Formula; Space group; System; Functional; Result; expt.
trigonal Zn₃BeTe₄; P3m1; [11̄00], [0001] shear strain component = +3.6%; HSE06; computed minimum direct band gap 2.516 eV; -
trigonal Ti₂S₃Se; P3m1; -; PBE+D3(BJ); V/N 19.1 Å3/atom; -
AlNbO4; P2/c; -; PBEsol; computed bandgap 3.22 eV; -
rhombohedral ZnMgO₂; R3m; under 2 GPa pressure; r2SCAN; harmonic mean of the directional hole effective masses 0.917 m0; -
trigonal TaSiC₂; P3m1; -; PET-OMAD-S (machine-learned potential); incompressibility 204 GPa; -
monoclinic HfSi₅N₈; Pm; -; HSE06@PBE; computed bandgap 4.36 eV; -
hexagonal HgAuNi₆; P6̄m2; (112̄0) biaxial strain, ε = +0.75%; PBEsol; strain perpendicular to the (112̄0) plane -0.788 %; -
rhombohedral Ga₇Te₁₀; R32; uniaxial strain ε = +2.4% along [11̄00]; MACE-MPA-0 (machine-learned potential); V/N 34.0 Å3/atom; unstrained Ga7Te10 (R32): volume = 31.10 Å³/atom (diffraction)